With PBE, we obtain for Hf1 N4 Ta1 Zr2 (P3m1, no. 156) (-0.5% biaxial strain in the (0001) plane) an atomic volume of 12 Å^3/atom.
With r²SCAN+SOC, we obtain for B1 Ga1 P2 (P-3m1, no. 164) a DOS within ~0.2 eV of EF of 0.282 states/eV per atom.
Calculations on RuTiO4 (Cmmm) with revPBE yield a DOS within ~0.2 eV of EF of 0.573 states/eV per atom, a spin polarization near EF of -37.40 % and a maximum spin magnetic moment on a single atom of 0.890 μB.
Calculations on P2 Zn3 (Pn-3m, no. 224) (at 1.5 GPa) with r2SCAN yield an atomic volume of 18 Å^3/atom. Measurements on P2 Zn3 (P42/nmc) at ambient pressure find a volume of 18.59 Å³/atom (diffraction).
With PW91, we obtain for Na1 Nb1 S6 Sr2 (Fm-3m, no. 225) (remark: doubtful: it includes the strain energy of another functional's geometry) a formation enthalpy of -1.2 eV atom⁻¹.
With PBEsol, we obtain for Co1 Ni1 Ru1 Si6 (P3m1, no. 156) (at 15 GPa) a DOS within ~0.2 eV of EF of 0.316 states/eV per atom.
Calculations on Mo1 Re1 S2 Te2 (Imm2, no. 44) (+2.4% biaxial strain in the (001) plane) with r2SCAN yield an atomic volume of 22 Å^3/atom.
Calculations on YInF6 (P4/mmm) (+0.75% biaxial strain in the (110) plane) with PBEsol yield a CBM effective mass of 0.57 m0.
With PBEsol, we obtain for As2 Ba1 Ni2 (C2/m, no. 12) a DOS within ~0.2 eV of EF of 0.696 states/eV per atom.
Calculations on Al1 As1 In1 N1 (Pmm2, no. 25) (+0.75% biaxial strain in the (001) plane) with PET-OMAD-S (machine-learned potential) (remark: doubtful: it relaxed to a cell whose proportions differ from the given one's by over 8%) yield an atomic volume of 18 Å^3/atom.
With PET-MAD-S 1.6 (machine-learned potential), we obtain for C2 Sn2 Sr3 Zr3 (P-4m2, no. 115) an atomic volume of 24 Å^3/atom.
With SevenNet-0 (machine-learned potential), we obtain for C2 Mo1 Ta1 (Imm2, no. 44) a formation enthalpy of -0.2 eV atom⁻¹.
With LDA, we obtain for Sn2GeSi (Pmm2) (+3% biaxial strain in the (001) plane) a strain-induced change in total energy of 14.49 meV atom⁻¹ and a mean in-plane normal stress in the tension-positive convention of 2.763 GPa.
Calculations on Ba3 O9 Sn1 Ti2 (Cmmm, no. 65) with r²SCAN+rVV10 (remark: doubtful) yield an orientationally averaged effective hole mass (harmonic average) of 1.266 m0.
With PET-OMAD-S+D3(BJ) (machine-learned potential), we obtain for Ge1 Sb1 Se1 (Pnna, no. 52) (+1.5% biaxial strain in the (001) plane, other dimensions held) a strain-induced change in total energy of 3.359 meV atom⁻¹ and a mean in-plane normal stress in the tension-positive convention of 1.294 GPa.
With LDA, we obtain for PdCuIn (P3m1) (on the lattice of NiCuIn) a DOS within ~0.2 eV of EF of 0.318 states/eV per atom.
With r2SCAN, we obtain for ScPO4 (I-4) (remark: doubtful) an orientationally averaged effective hole mass (harmonic average) of 2.066 m0.
With PBEsol, we obtain for Mg2 S1 Te3 Zn2 (Pm, no. 6) (+1.6% biaxial strain in the (001) plane, other dimensions held) a mean NN distance of 2.574 angstrom, a distance from magnesium to the closest atom in its first coordination shell of 2.508 angstrom and a d_max from Mg to its first coordination shell of 2.777 angstrom.
With PBEsol, we obtain for Al2 As1 P1 (R3m, no. 160) (+1% biaxial strain in the (0001) plane) a lowest optical phonon frequency at Γ (imaginary shown as negative) of 86.30 1/cm and an ε∞ (isotropic average) of 8.960.
Calculations on RuGe (Pm-3m) with r2SCAN yield a longitudinal wave velocity of the polycrystalline aggregate of 5.723 km/s, a transverse wave speed cT in a polycrystalline solid of 2.739 km/s and a θD^el of 383.7 K.
With MACE-MPA-0 (machine-learned potential), we obtain for Na2AgSn (P63/mmc) a single-crystal elastic constant C44 of 11.95 GPa, a ν_VRH of 0.318, a longitudinal wave velocity of the polycrystalline aggregate of 3.215 km/s, a transverse wave speed cT in a polycrystalline solid of 1.661 km/s and a θD^el of 186.1 K.
With SevenNet-l3i5 (machine-learned potential), we obtain for Co1 Cu4 Ni1 Sn2 (Amm2, no. 38) (+1.2% uniaxial strain along [001]) an atomic volume of 14 Å^3/atom.
Calculations on Mg3 Sr1 (P63/mmc, no. 194) (+1.5% biaxial strain in the (0001) plane) with PBE yield a DOS within ~0.2 eV of EF of 0.716 states/eV per atom and a mean in-plane normal stress in the tension-positive convention of 0.475 GPa.
Calculations on nitratine (NaNO3) (R-3c) (-0.75% biaxial strain in the (0001) plane) with PBEsol yield a lattice constant a of 5.075 angstrom, a c-axis length of 16.59 angstrom, a theoretical density of 2.289 g/cm³, a mean NN distance of 1.486 angstrom, a distance from oxygen to the closest atom in its first coordination shell of 1.261 angstrom and a d_max from O to its first coordination shell of 1.261 angstrom. In the lab, unstrained NaNO3 (nitratine, R-3c) shows a = 5.072 Å. In the lab, unstrained NaNO3 (nitratite, R-3c) shows a density of 2.29 g/cm³.